Computed values

| crystal | symmetry | case | method | remark | result | expt. |
|---|---|---|---|---|---|---|
| AlIn3P4 | Pm-3m | - | DFT-LDA | - | average DOS within approximately ±0.2 eV of the Fermi level 0.514 states/eV per atom | - |
| Zr$_3$HfP$_4$ | Pm$\bar{3}$m, #221 | - | DFT (r2SCAN) | - | average DOS within approximately ±0.2 eV of the Fermi level 0.399 states/eV per atom | - |
| Al$_3$Co$_4$Mo | P4/mmm, #123 | - | hybrid DFT (HSE06) | - | average DOS within approximately ±0.2 eV of the Fermi level 0.379 states/eV per atom; spin polarization near E$_F$ -8.68 %; shear modulus (VRH average) 100.5 GPa; isotropic Young's modulus in the Voigt–Reuss–Hill (VRH) scheme 230.1 GPa; elastic modulus C$_{11}$ 268.9 GPa; elastic modulus C$_{12}$ -5.92 GPa | - |
| BaMgSi | P4/nmm, #129 | - | AM05 | - | average DOS within approximately ±0.2 eV of the Fermi level 0.763 states/eV per atom | - |
| CoTi$_2$ | I4/mmm, #139 | at 8 GPa | OFR2 | - | average DOS within approximately ±0.2 eV of the Fermi level 0.775 states/eV per atom; average Fermi velocity 3.286 10⁵ m/s; spin polarization near E$_F$ 1.70 %; max. atomic spin moment m$_s$ 0.649 μ_B | - |
| rhombohedral ordered MnS$_{0.25}$Se$_{0.25}$Te$_{0.5}$ | R3m, No. 160 | - | DFT (PBEsol) | - | average DOS within approximately ±0.2 eV of the Fermi level 0.604 states/eV per atom; spin polarization near E$_F$ -47.23 %; max. atomic spin moment m$_s$ 4.112 μ_B | - |
| Cr$_5$W$_3$ | P4/mmm, #123 | on the lattice of V3Cr5 | DFT (PBEsol) | - | average DOS within approximately ±0.2 eV of the Fermi level 0.579 states/eV per atom | - |
| nickel monophosphide (NiP) | Cmcm, #63 | on the lattice of MoP | DFT (r2SCAN) | - | average DOS within approximately ±0.2 eV of the Fermi level 0.482 states/eV per atom; average Fermi velocity 5.230 10⁵ m/s | - |
| L10 PtV | - | -2% biaxial strain in the (001) plane | WC | - | average DOS within approximately ±0.2 eV of the Fermi level 0.671 states/eV per atom; average Fermi velocity 4.883 10⁵ m/s; strain energy per atom 20.09 meV/atom; half-trace of the in-plane stress tensor (compression negative) -12.10 GPa | - |
| AgAuNb | Cmme, #67 | - | optB88-vdW | - | average DOS within approximately ±0.2 eV of the Fermi level 0.386 states/eV per atom | - |
| Y$_3$As$_2$Bi | P$\bar{3}$m1, #164 | +1.6% biaxial strain in the (0001) plane, other dimensions held | OFR2 | - | average DOS within approximately ±0.2 eV of the Fermi level 0.171 states/eV per atom; strain energy per atom 6.153 meV/atom; half-trace of the in-plane stress tensor (compression negative) 2.600 GPa | - |
| alpha-tin | Fd$\bar{3}$m, #227 | +2.4% biaxial strain in the (001) plane | DFT (r2SCAN) | - | average DOS within approximately ±0.2 eV of the Fermi level 0.047 states/eV per atom; strain energy per atom 8.286 meV/atom; half-trace of the in-plane stress tensor (compression negative) 1.496 GPa | - |
| HfRh2Cu | Fm-3m | - | DFT (PBEsol) | - | average DOS within approximately ±0.2 eV of the Fermi level 0.907 states/eV per atom; average Fermi velocity 2.641 10⁵ m/s; shear modulus (VRH average) 52.38 GPa; isotropic Young's modulus in the Voigt–Reuss–Hill (VRH) scheme 144.9 GPa; elastic modulus C$_{11}$ 232.7 GPa; elastic modulus C$_{12}$ 193.1 GPa | - |
| VSnGe$_2$ | Pmc2$_1$, #26 | - | hybrid DFT (HSE06) | doubtful | average DOS within approximately ±0.2 eV of the Fermi level 0.534 states/eV per atom | - |
| Ru$_2$YP$_2$ | I4/mmm, #139 | +3.38% shear strain between [100] and [001] | HSEsol | - | average DOS within approximately ±0.2 eV of the Fermi level 0.267 states/eV per atom; strain energy per atom 6.273 meV/atom; shear stress component 3.921 GPa | - |
| BaScO3 | Pm-3m | - | DFT (r2SCAN) | - | average DOS within approximately ±0.2 eV of the Fermi level 1.080 states/eV per atom; isotropically averaged Drude plasma energy 2.777 eV; direction-averaged resistivity scaling figure of merit (ρ$_{0λ}$) 13.34 10⁻¹⁶ Ω m² | - |
| Ca$_2$N$_2$H | C2/c, #15 | on the lattice of Ba2N2H | DFT (r2SCAN) | - | average DOS within approximately ±0.2 eV of the Fermi level 0.605 states/eV per atom | - |
| Al$_2$At$_3$ | I4$_1$/amd, #141 | on the lattice of Tl2At3 | vdW-DF-cx | doubtful: the k-mesh, or the interpolation on it, may be too coarse | average DOS within approximately ±0.2 eV of the Fermi level 0.258 states/eV per atom | - |
| AlIrRuTa | Pmmm, #47 | - | hybrid DFT (HSE06) | - | average DOS within approximately ±0.2 eV of the Fermi level 0.344 states/eV per atom; average Fermi velocity 5.991 10⁵ m/s | - |
| AuLa$_2$Ge | Amm2, #38 | on the lattice of La2RhGe | rMS-RPBEl | - | average DOS within approximately ±0.2 eV of the Fermi level 0.779 states/eV per atom; average Fermi velocity 3.100 10⁵ m/s | - |
| Au$_2$Nb$_3$ | I4/mmm, #139 | +3% uniaxial strain along [100] | hybrid DFT (HSE06) | - | average DOS within approximately ±0.2 eV of the Fermi level 0.524 states/eV per atom; strain energy per atom 7.649 meV/atom; applied uniaxial stress (σ > 0 for tension) 4.379 GPa | - |
| Ti4Ir | I4/m | - | hybrid DFT (HSE06) | - | average DOS within approximately ±0.2 eV of the Fermi level 0.835 states/eV per atom; shear modulus (VRH average) 80.33 GPa; isotropic Young's modulus in the Voigt–Reuss–Hill (VRH) scheme 205.8 GPa; elastic modulus C$_{11}$ 253.3 GPa; elastic modulus C$_{12}$ 108.0 GPa; elastic modulus C$_{13}$ 104.5 GPa | - |
| Ag2In | Fd-3m | - | hybrid DFT (HSE06) | - | average DOS within approximately ±0.2 eV of the Fermi level 0.273 states/eV per atom | - |
| CuC2N2S2 | C2/m | - | rVV10 | - | average DOS within approximately ±0.2 eV of the Fermi level 0.362 states/eV per atom; spin polarization near E$_F$ -81.91 %; max. atomic spin moment m$_s$ 0.451 μ_B | CuC2N2S2 (P-1): ordered moment = 0.3 μB (for Cu, at 1.4 K, by neutron diffraction, on a powder) |
| scandium monoselenide (ScSe) | P6$_3$/mmc, #194 | - | DFT (r2SCAN) | - | average DOS within approximately ±0.2 eV of the Fermi level 0.472 states/eV per atom | - |
| Ir$_5$Ni | P$\bar{6}$m2, #187 | - | hybrid DFT (HSE06) | - | average DOS within approximately ±0.2 eV of the Fermi level 0.893 states/eV per atom | - |
| Ag$_2$SrP$_2$ | I4/mmm, #139 | on the lattice of SrPd2P2 | DFT (r2SCAN) | - | average DOS within approximately ±0.2 eV of the Fermi level 0.158 states/eV per atom; isotropically averaged Drude plasma energy 2.837 eV; bare in-plane plasma frequency ω$_p$,ab 2.993 eV; c-axis unscreened plasma energy 2.499 eV; direction-averaged resistivity scaling figure of merit (ρ$_{0λ}$) 42.87 10⁻¹⁶ Ω m²; basal-plane ρλ 37.68 10⁻¹⁶ Ω m² | - |
| Al$_3$Ag$_2$Sc | P6/mmm, #191 | - | HSE03 | - | average DOS within approximately ±0.2 eV of the Fermi level 0.266 states/eV per atom | - |
| dicobalt nitride (Co$_2$N) | Pnnm, #58 | +5.4% shear strain between [001] and [100] | DFT-LDA | - | average DOS within approximately ±0.2 eV of the Fermi level 0.857 states/eV per atom; strain energy per atom 9.296 meV/atom; shear stress component 6.374 GPa | - |
| Ti2CAs | R3m | - | DFT (r2SCAN) | - | average DOS within approximately ±0.2 eV of the Fermi level 0.632 states/eV per atom; average Fermi velocity 3.733 10⁵ m/s; isotropically averaged Drude plasma energy 4.555 eV; bare in-plane plasma frequency ω$_p$,ab 4.319 eV; c-axis unscreened plasma energy 4.992 eV; direction-averaged resistivity scaling figure of merit (ρ$_{0λ}$) 10.02 10⁻¹⁶ Ω m² | - |
| Mo$_3$NbTaHf | Cmm2, #35 | on the lattice of TiTaNbMo3 | DFT (PBEsol) | - | average DOS within approximately ±0.2 eV of the Fermi level 0.841 states/eV per atom; isotropically averaged Drude plasma energy 7.548 eV; direction-averaged resistivity scaling figure of merit (ρ$_{0λ}$) 6.231 10⁻¹⁶ Ω m² | - |
| A15 PtV$_3$ | - | +0.8% biaxial strain in the (001) plane | MS-PBEl | - | average DOS within approximately ±0.2 eV of the Fermi level 1.356 states/eV per atom; strain energy per atom 2.453 meV/atom; half-trace of the in-plane stress tensor (compression negative) 3.522 GPa | - |